{"compound": "AgIn2AsS4", "space_group": "Pmn21, no. 31", "method": "MACE-MPA-0 (machine-learned potential)", "remark": "doubtful: it relaxed to a cell whose proportions differ from the given one's by over 8%", "volume per atom [Å³/atom]": 24}
{"compound": "C34H22S4", "space_group": "C2/m, no. 12", "method": "rVV10", "volume per atom [Å³/atom]": 11, "experimental value": "volume = 11.16 Å³/atom (150 K, diffraction)"}
{"compound": "BaAlBr6", "space_group": "Fm-3m, no. 225", "system": "at 1.5 GPa", "method": "PET-OMat-S (machine-learned potential)", "volume per atom [Å³/atom]": 44}
{"compound": "Nb3C", "space_group": "Cmcm, no. 63", "method": "DFT-PBEsol", "volume per atom [Å³/atom]": 14}
{"compound": "HgO", "space_group": "P63mc, no. 186", "method": "r2SCAN+D3(BJ)", "remark": "doubtful: it relaxed to a cell whose proportions differ from the given one's by over 8%", "volume per atom [Å³/atom]": 17, "experimental value": "HgO (Imm2): volume = 16.13 Å³/atom (diffraction)"}
{"compound": "Cu5Hg2Al", "space_group": "I4/mmm, no. 139", "method": "vdW-DF3-opt2", "volume per atom [Å³/atom]": 14}
{"compound": "Ga4PAs3", "space_group": "Amm2, no. 38", "method": "WC", "volume per atom [Å³/atom]": 22}
{"compound": "Ba5Ga5Sn", "space_group": "P-6m2, no. 187", "method": "DFT-PBEsol", "volume per atom [Å³/atom]": 30}
{"compound": "Mn4Al", "space_group": "I4/m, no. 87", "method": "PET-OMat-S (machine-learned potential)", "volume per atom [Å³/atom]": 11}
{"compound": "Ca3Ag4In2", "space_group": "C2/m", "system": "-1.2% uniaxial strain along [100]", "method": "DFT-PBEsol", "volume per atom [Å³/atom]": 24}
{"compound": "Sc3Hf2ZrIr6", "space_group": "Cmmm, no. 65", "method": "DFT-HSE06", "volume per atom [Å³/atom]": 17}
{"compound": "B-Ta2O5", "system": "-2% biaxial strain in the (100) plane", "method": "DFT-PBEsol", "volume per atom [Å³/atom]": 12, "experimental value": "unstrained Ta2O5 (Pmmm): volume = 12.73 Å³/atom (diffraction)"}
{"compound": "Sn2PtS6", "space_group": "P-3m1, no. 164", "method": "vdW-DF-C09", "remark": "doubtful: it relaxed to a cell whose proportions differ from the given one's by over 8%", "volume per atom [Å³/atom]": 21}
{"compound": "Ta2MoGe2Si4", "space_group": "C2, no. 5", "system": "at 6 GPa", "method": "N12", "volume per atom [Å³/atom]": 14}
{"compound": "Kr", "space_group": "Fm-3m, no. 225", "system": "at 3 GPa", "method": "HSE06+D3", "volume per atom [Å³/atom]": 35}
{"compound": "ZnAlInS2Te2", "space_group": "C2", "method": "PBEsol+D3(BJ)", "volume per atom [Å³/atom]": 26}
{"compound": "La4CoAg2", "space_group": "C2/m", "system": "at 6 GPa", "method": "HSEsol+SOC", "volume per atom [Å³/atom]": 24}
{"compound": "LaCuGe", "space_group": "P-6m2, no. 187", "system": "-0.75% biaxial strain in the (0001) plane", "method": "WC", "volume per atom [Å³/atom]": 21}
{"compound": "CrCu3", "space_group": "Pm-3m", "method": "WC", "remark": "not the ground state", "volume per atom [Å³/atom]": 12}
{"compound": "Cd5ZnSSe5", "space_group": "P3m1, no. 156", "system": "-1% biaxial strain in the (0001) plane", "method": "SevenNet-0 (machine-learned potential)", "volume per atom [Å³/atom]": 28}
{"compound": "HfBr2Cl", "space_group": "Amm2, no. 38", "method": "r2SCAN+D3(BJ)", "volume per atom [Å³/atom]": 29}
{"compound": "V3W3RhGa", "space_group": "R3, no. 146", "method": "DFT-PBEsol", "volume per atom [Å³/atom]": 14}
{"compound": "Zn3N2", "space_group": "P-3m1, no. 164", "method": "PET-OMAD-S (machine-learned potential)", "volume per atom [Å³/atom]": 11}
{"compound": "TaWN2", "space_group": "P-3m1, no. 164", "method": "revTPSS", "volume per atom [Å³/atom]": 10}